Within r2SCAN meta-GGA, Cd2SSe (I41/amd) (at 2 GPa) is found to have a volume per atom of 21.1 Å³ per atom.

η-AuSn4 (Ccce) (-1.6% biaxial strain in the (010) plane) was studied in HISS+SOC, where its volume per atom equals 24.6 Å³ per atom. Experimentally, unstrained AuSn4 (Aea2) has a volume of 24.84 Å³/atom (diffraction).

Hf2 N2 Nb1 Ti1 (Amm2, orthorhombic) was studied in DFT (PBEsol), where its volume per atom equals 13.9 Å³ per atom.

Pb3 S5 Se1 Sn3 (Cm, monoclinic) was studied in r2SCAN meta-GGA, where its volume per atom equals 27.5 Å³ per atom.

Within MS1, Br1 Na1 (P4₂/mnm, tetragonal) is found to have a volume per atom of 35.9 Å³ per atom. As measured, Br1 Na1 (Fm-3m) has a volume of 26.65 Å³/atom (305 K, diffraction).

Within r2SCAN meta-GGA, C2 Hf1 Si1 (Cm, monoclinic) is found to have a volume per atom of 12.9 Å³ per atom.

Within r2SCAN meta-GGA, I6 K1 Rb3 Tl2 (C2, monoclinic) is found to have a volume per atom of 47.3 Å³ per atom.

Within DFT-LDA, B20 NiSi (P213) is found to have a volume per atom of 10.9 Å³ per atom. In the lab, NiSi (Pnma) shows a volume of 12.09 Å³/atom (diffraction).

Within r²SCAN-L, Al2 Ni3 Ti2 Zn1 (P-4m2, tetragonal) is found to have a volume per atom of 13.1 Å³ per atom.

Within r2SCAN meta-GGA, Ti2CoAl2 (I4mm) is found to have a volume per atom of 14.4 Å³ per atom.

Sc2S (P-3m1) (+1.2% uniaxial strain along [1-100]) was studied in r2SCAN meta-GGA, where its volume per atom equals 20.9 Å³ per atom.

Within DFT (PBEsol), Cd2 O6 Sr1 W1 (C2/m, monoclinic) is found to have a volume per atom of 13.7 Å³ per atom.